D023 ZrAl3 (I4/mmm), (100) surface, 10.0 Å film by PBE → work function φ 4.25 eV [lab value: ZrAl3 (phase not stated): work function 3.31 eV (1400 K, approximate)]
PtZnAl4 (I422) by PET-OMat-S (machine-learned potential) → formation energy per atom -0.36 eV/atom
Sc₂In₂GaN₅ (Cm), substitutional O impurity at the N site (O_N) (site 4 of 5), 1 out of 15 by PBEsol → substitution energy E_sub -1.80 eV
K₂WCl₆ (Fm3̄m), (111) surface, 11.5 Å thick layer by PBE → work function φ 4.17 eV
rutile GeO₂, neutral vacant O site (Va_O), 24-atom supercell, O-rich conditions by PBEsol+D3(BJ) (remark: doubtful: it includes the strain energy of another functional's geometry) → energy of formation 4.85 eV
B20 RuSi, (001) surface, 11.7 Å thick layer by HSEsol → computed band-gap energy 0.00 eV [lab value: bulk RuSi (P213): band gap 0.26 eV (electrical transport)]
R8 Si, substitutional Sb (Sb_Si) (site 2 of 2), 1 out of 32 by r²SCAN (remark: doubtful) → substitution energy E_sub 1.01 eV
LiGaS₂ (P3̄m1) by PBEsol → lattice parameter a 3.524 Å, c lattice constant 6.051 Å, mass per unit volume 3.592 g/cc, average distance from each atom to its closest neighbor 2.500 Å, smallest interatomic separation 2.463 Å [lab value: LiGaS2 (Pna21): density 2.94 g/cm³ (calculated X-ray density)]
α-Fe, (001) surface, 8.4 Å thick layer by AM05 → net magnetization 2.58 μ_B/atom
ZnS (Cmc2₁), substitutional As impurity at the S site (As_S), biaxial ε_∥ = -1% on (101̄0), 6.25% As by PBE → lattice parameter a 3.808 Å, b lattice parameter 6.774 Å, c lattice constant 6.244 Å, mean dopant–neighbour distance over the 4 closest atoms 2.423 Å, relative change in mean atomic volume 0.867 %
SnCdTe2 (R-3m), (11-20) surface, 8.9 Å film by PBE → average distance from each atom to its closest neighbor 2.859 Å, slab thickness between the outermost nuclei 7.630 Å, smallest interatomic separation 2.806 Å
MgZnCdO₃ (Cm) by PBE → hole effective mass m_h* harmonically averaged over directions 0.590 m_e
MnP-type PdSi (Pnma), (001) surface, 6.1 Å thick layer by PBEsol → surface energy σ 1.80 J m-2
delafossite PdCoO₂, (101̄0) surface, 5.8 Å thick layer by r²SCAN → work function φ 5.11 eV [lab value: PdCoO2 (R-3m): work function 7.8 eV (single crystal, (0001) face, scanning tunnelling microscopy)]
V₂AlO₄ (I4₁/amd) by PBEsol (remark: doubtful) → electronic density of states near the Fermi level (within about 0.4 eV) 0.384 states/eV per atom
TiPtSi (F4̄3m), substitutional Ir impurity at the Pt site (Ir_Pt), 1 out of 8 by PBE → lattice parameter a 5.896 Å, mean dopant–neighbour distance over the 8 closest atoms 2.527 Å, relative change in mean atomic volume -0.050 %
Ni₃Cu₃Sn₂ (P6̄m2) by MACE-MPA-0 (machine-learned potential) → formation energy per atom -0.10 eV/atom
La₂Zn₆PbSi₃ (P6̄m2) by revTPSS (remark: doubtful: it includes the strain energy of another functional's geometry) → mixing energy relative to LaZn₃Si₂ and LaZn₃Pb₂ in the P6/mmm structure 27.26 meV/atom
PtS₂ (P3̄m1), 2D form, number of layers: 1 by HSE06 → CBM depth below vacuum 4.32 eV
Ba₃C (P6₃/mcm), substitutional Zr impurity at the Ba site (Zr_Ba), 16.7% Zr doping by rSCAN → electronic density of states near the Fermi level (within about 0.4 eV) 0.926 states/eV per atom
rock-salt ZrN by r²SCAN → electronic density of states near the Fermi level (within about 0.4 eV) 0.316 states/eV per atom
CdNiSe2 (R3m) by PET-OMat-S (machine-learned potential) → bulk modulus B_0 56 GPa
TiTaAl₄ (Amm2), neutral vacant Ta site (Va_Ta), 36-atom supercell by PBE → electronic density of states near the Fermi level (within about 0.4 eV) 0.425 states/eV per atom
In₂PAs (P3m1), (112̄0) surface, 8.6 Å thick layer by WC → computed band-gap energy 1.24 eV
InScO₃ (R3c), (112̄0) surface, 5.5 Å thick layer by LDA → IP 6.74 eV
TiSnSe₄ (C2/m), 2D form, number of layers: 1 by LDA (remark: doubtful: it includes the strain energy of another functional's geometry) → formation energy per atom -0.61 eV/atom
NiCu, (112̄0) surface slab, ~7 Å slab cut parallel to {110} of the cubic parent structure, with Ag occupying the outermost Cu sites by PBEsol → electronic density of states near the Fermi level (within about 0.2 eV) 1.071 states/eV per atom, spin polarization near E_F -56.97 %, maximum local spin moment 0.493 μ_B
In₃AlS₆ (R3), substitutional Sn impurity at the In site (Sn_In) (site 1 of 3), 1 out of 9 by r²SCAN (remark: doubtful: the moment doesn't fit the electron count, so bands are partly filled on this k-mesh) → net spin magnetic moment per cell 0.875 μ_B, maximum local spin moment 0.203 μ_B
SnSiO4 (P-421m), (100) surface, 9.1 Å film by LDA → computed minimum direct band gap 1.997 eV
ScGe2SbTe5 (P3m1) by PBEsol0 → computed largest energy gap near the Fermi level 1.210 eV, computed highest occupied to lowest unoccupied eigenvalue gap 1.210 eV
HfSnS4 (Pc) by PBEsol → lattice parameter a 5.956 Å, b lattice parameter 6.290 Å, c lattice constant 6.349 Å, mass per unit volume 5.949 g/cc, average distance from each atom to its closest neighbor 2.533 Å, interaxial angle β in the conventional cell 93.00 degrees
EuS (Fm3̄m), (001) surface, 11.4 Å thick layer by PBE (remark: doubtful) → electronic density of states near the Fermi level (within about 0.2 eV) 0.090 states/eV per atom, spin polarization near E_F 93.35 %